Mo4CuGa in I422, No. 97, fixed Ta4CuGa cell by TM -> DOS near EF (about ±0.2 eV) 0.679 states/eV per atom
Ti2SnS2Se4 in P3m1, No. 156 by DFT-LDA -> DOS near EF (about ±0.2 eV) 0.197 states/eV per atom
Ta4BN in I-4m2 by HSE -> DOS near EF (about ±0.2 eV) 0.511 states/eV per atom
Pb2S3 in R-3m, No. 166 by SCAN+rVV10 -> DOS near EF (about ±0.2 eV) 0.472 states/eV per atom
In5N4Sb in R3m by GGA-PBEsol -> DOS near EF (about ±0.2 eV) 0.144 states/eV per atom
TiTa3Si2 in Fmm2, +1.5% biaxial strain in the (001) plane by TPSS -> DOS near EF (about ±0.2 eV) 0.616 states/eV per atom
ZrAuIn2 in P4/mmm, No. 123 by WC -> DOS near EF (about ±0.2 eV) 0.413 states/eV per atom, average vF 5.795 10⁵ m/s
AlNi in R-3m by DFT-LDA -> DOS near EF (about ±0.2 eV) 0.382 states/eV per atom, average vF 6.511 10⁵ m/s
MoAsP in C2/m, No. 12 by revTPSS -> DOS near EF (about ±0.2 eV) 0.375 states/eV per atom
BaPtGaSn2 in Imm2, No. 44 by r²SCAN -> DOS near EF (about ±0.2 eV) 0.359 states/eV per atom
HfZr2N in C2, No. 5, under uniaxial strain of +1% in the [100] direction by GGA-PBEsol -> DOS near EF (about ±0.2 eV) 0.602 states/eV per atom, elastic strain energy 0.951 meV per atom, axial stress under uniaxial loading (tensile positive) 1.730 GPa
CoNi3S4 in P-43m, No. 215 by r2SCAN+rVV10 -> DOS near EF (about ±0.2 eV) 0.582 states/eV per atom, spin polarization around the Fermi energy 53.19 %, largest local magnetic moment (spin contribution) 1.456 μ_B
Y2Ni2Ga in Immm, No. 71, (001)-plane biaxial strain: +0.75% by DFT-LDA -> DOS near EF (about ±0.2 eV) 0.671 states/eV per atom, elastic strain energy 0.939 meV per atom, average in-plane stress (tensile positive) 1.233 GPa
SrLa in P-6m2, No. 187 by MN15-L -> DOS near EF (about ±0.2 eV) 1.862 states/eV per atom, average vF 2.147 10⁵ m/s
CaMgZn2Al in I-4m2, No. 119, (001)-plane biaxial strain: +1.5% by HSE -> DOS near EF (about ±0.2 eV) 0.394 states/eV per atom, average in-plane stress (tensile positive) 0.713 GPa
AlB3As4 in R3m, No. 160, at 8 GPa by TPSS -> DOS near EF (about ±0.2 eV) 0.075 states/eV per atom
Cu2Al in Fm-3m, on the lattice of Au2Al by optB88-vdW -> DOS near EF (about ±0.2 eV) 0.461 states/eV per atom, average vF 9.782 10⁵ m/s
HfZrCu2 in P4mm, on the lattice of HfZrAg2 by r²SCAN -> DOS near EF (about ±0.2 eV) 0.617 states/eV per atom, average vF 4.089 10⁵ m/s, polarization-averaged intraband plasma energy 4.168 eV, in-plane Drude plasma frequency 4.561 eV, c-axis unscreened plasma energy 3.242 eV, direction-averaged ρλ 13.07 10⁻¹⁶ Ω m²
rutile-type IrO2, (110)-plane biaxial strain: -2.4% by optB88-vdW -> DOS near EF (about ±0.2 eV) 0.470 states/eV per atom
L12 CoPt3, +3.6% [110]/[001] shear strain by HSE12s -> DOS near EF (about ±0.2 eV) 0.549 states/eV per atom, spin polarization around the Fermi energy -9.30 %, largest local magnetic moment (spin contribution) 2.652 μ_B, elastic strain energy 7.170 meV per atom, τ_shear 4.271 GPa; vs experiment: unstrained CoPt3 (Pm-3m): ordered moment 1.64 μB (for Co, polarized neutron diffraction)
MnTeF in P3m1, No. 156, fixed MnSeF cell by r2SCAN+rVV10 -> DOS near EF (about ±0.2 eV) 0.261 states/eV per atom, average vF 7.193 10⁵ m/s, spin polarization around the Fermi energy 33.21 %, largest local magnetic moment (spin contribution) 4.120 μ_B
γ-MoC, (10-10)-plane biaxial strain: +1% by AM05 -> DOS near EF (about ±0.2 eV) 0.218 states/eV per atom, average vF 5.478 10⁵ m/s
Cd2Al in Cmmm by vdW-DF-cx -> DOS near EF (about ±0.2 eV) 0.330 states/eV per atom
Ti2TaW5 in C2/m, No. 12, (001)-plane biaxial strain: +4.5% by HSE -> DOS near EF (about ±0.2 eV) 0.626 states/eV per atom, elastic strain energy 56.58 meV per atom, average in-plane stress (tensile positive) 13.50 GPa
InAgZn in P-6m2, No. 187 by LAK -> DOS near EF (about ±0.2 eV) 0.284 states/eV per atom, average vF 11.66 10⁵ m/s
SnGe2Si2 in R3m by GGA-PBEsol -> DOS near EF (about ±0.2 eV) 0.032 states/eV per atom, arithmetic mean of the Voigt and Reuss shear moduli 44.26 GPa, Hill-averaged Young's modulus 109.1 GPa, C11 130.6 GPa, C12 38.43 GPa, C13 32.45 GPa
ZrTi2Mo in P4/mmm, No. 123 by GGA-PBEsol -> DOS near EF (about ±0.2 eV) 1.589 states/eV per atom, average vF 2.942 10⁵ m/s, polarization-averaged intraband plasma energy 5.135 eV, in-plane Drude plasma frequency 5.538 eV, c-axis unscreened plasma energy 4.215 eV, direction-averaged ρλ 6.365 10⁻¹⁶ Ω m²
NiAs-type IrSn in P6_3/mmc, No. 194, at 3 GPa by HSE -> DOS near EF (about ±0.2 eV) 0.283 states/eV per atom, average vF 10.71 10⁵ m/s
WNbMo6 in Amm2, No. 38 by HSE -> DOS near EF (about ±0.2 eV) 0.431 states/eV per atom
LaRh2In2B in P4/mmm, No. 123 by vdW-DF-cx -> DOS near EF (about ±0.2 eV) 0.919 states/eV per atom
Ga3AlN2As2 in Pmm2, No. 25 by DFT-LDA -> DOS near EF (about ±0.2 eV) 0.131 states/eV per atom
HfPtGe in P-62m by HSE -> DOS near EF (about ±0.2 eV) 0.253 states/eV per atom